DFT results

CsSnI3 (R-3m) | r²SCAN | volume: 48.1 Å³ per atom; vs measured: CsSnI3 (Pnma): volume = 43.59 Å³/atom (300 K, diffraction)